According to r²SCAN, Sr3PdZn2Sb4 [Cm] (no spin) has an atomic volume of 27.8 Å³ per atom.
According to r²SCAN, V2FeIr [P4/nmm] has a density ρ of 11.06 g/cc, an energy above the convex hull of competing phases of 109 meV per atom, an energy of cohesion of 5.61 eV/atom and a DOS at the Fermi level of 0.84 per eV per atom.
According to r²SCAN, D022 Pd₃Tl has an atomic volume of 16.5 Å³ per atom. As measured, Pd3Tl (I4/mmm) has a volume of 16.11 Å³/atom (diffraction).
At the r²SCAN+rVV10 level, orthorhombic VSbF₈ [Imm2, No. 44] shows a formation energy per atom of -2.69 eV/atom.
At the r²SCAN level, orthorhombic MgRh₃ [Imm2, No. 44] shows a magnetization M of 0.00 μB per atom.
At the r²SCAN+rVV10 level, triclinic ZrMoO₅ [P1̄, No. 2] shows a density ρ of 4.65 g/cc, an energy above the convex hull of competing phases of 78 meV per atom and an energy of cohesion of 6.50 eV/atom.
According to r²SCAN+rVV10, triclinic silicon monoselenide (SiSe) [P1̄, No. 2] has a formation energy per atom of -0.35 eV/atom.
According to PBE0, orthorhombic Ba₂Tc₃O₈ [Cmmm, No. 65] has a calculated min. direct gap of 2.92 eV, a density ρ of 7.10 g/cc and an energy above the convex hull of competing phases of 66 meV per atom.
According to r²SCAN, the (100) surface of MoCo [P4/mmm] has an E_surf of 3.17 J m-2.
At the r²SCAN level, tetragonal NbV₂Mn₄Ga [I4/mmm, No. 139] shows a density ρ of 7.22 g/cc, an energy above the convex hull of competing phases of 80 meV per atom, an energy of cohesion of 4.11 eV/atom and a DOS at the Fermi level of 0.44 per eV per atom.
According to r²SCAN, hexagonal lithium zinc phosphide (LiZnP) [P6₃/mmc, No. 194] has a relative energy of the half-Heusler phase of -113 meV per atom.
According to r²SCAN+rVV10, monoclinic ZnGa₂HfS₆ [C2/m, No. 12] has an atomic volume of 21.6 Å³ per atom.